Task: estimate the r2SCAN result for LiCr2Te2O10 (C2/m).
Answer: maximum spin magnetic moment on a single atom 2.600 μB

Q: What does PBE give for the vanadium cobalt phosphide V4CoP (P4/mcc)?
A: The maximum spin magnetic moment on a single atom is 0.000 μB.

Task: estimate the r2SCAN result for the sodium strontium vanadium oxide NaSr4V3O12 (Im-3m).
Answer: maximum spin magnetic moment on a single atom 0.000 μB

Q: What does LDA give for the manganese bismuth bromide Mn2BiBr (P3m1)?
A: The maximum spin magnetic moment on a single atom is 3.707 μB.

Task: estimate the PBE+U result for the sodium silver iron oxide NaAgFe2O3 (P212121).
Answer: maximum spin magnetic moment on a single atom 3.680 μB

Task: estimate the PBE+U result for the sodium vanadium chromium oxide NaV2Cr3O8 (Cm).
Answer: maximum spin magnetic moment on a single atom 2.940 μB

Q: What does PBEsol give for NdOBr (P4/nmm) (remark: not the ground state)?
A: The maximum spin magnetic moment on a single atom is 2.862 μB.

Task: estimate the r2SCAN result for the yttrium silver manganese oxide YAgMnO4 (Pbcm).
Answer: maximum spin magnetic moment on a single atom 2.870 μB

Q: What does r2SCAN give for Cu2MnSnO4 (I-42m)?
A: The maximum spin magnetic moment on a single atom is 4.375 μB.

Q: What does PBE+U give for the silver iron fluoride Ag4FeF7 (F-43m)?
A: The maximum spin magnetic moment on a single atom is 4.400 μB.

Task: estimate the PBE result for ordered CrAs0.5P3.5 (Cc).
Answer: maximum spin magnetic moment on a single atom 1.280 μB

Experiment gives unstrained Co3O4 (normal spinel, Fd-3m) an ordered moment of 3.02 μB (for Co).
Q: What does PBEsol give for the cobalt oxide Co3O4 (Fd-3m) (+1.6% biaxial strain in the (111) plane)?
A: The maximum spin magnetic moment on a single atom is 2.198 μB and the average in-plane stress (σ_xx + σ_yy)/2 (tensile > 0) is 5.523 GPa.